Calculated properties

As measured, In2O3 (R-3c) has a band gap of 3.0 eV (corundum type, approximate). As measured, In2O3 (cubic bixbyite, Ia-3) has a band gap of 2.7 eV (single crystal, photoemission). When corundum-type In2O3 (R-3c) is calculated with DFT-HSE06, the calculated smallest direct gap is 2.74 eV and the calculated SOC-corrected band gap is 2.74 eV.

Experiment gives Bi2MnTe4 (R-3m) a band gap of 0.17 eV (single crystal, 30 K, infrared interband onset). We ran DFT-HSE06 on Bi2MnTe4 (R-3m) and found that its calculated smallest direct gap is 1.19 eV.

When Ca2AgO3 (P-1) is calculated with DFT-HSE06, the calculated smallest direct gap is 1.32 eV and the calculated SOC-corrected band gap is 1.23 eV.

Measurements on V2O5 (Pmmn) find a smallest direct gap of 2.3 eV (powder, diffuse reflectance). We ran DFT-HSE06 on V2O5 (Pnma) and found that its calculated smallest direct gap is 3.73 eV.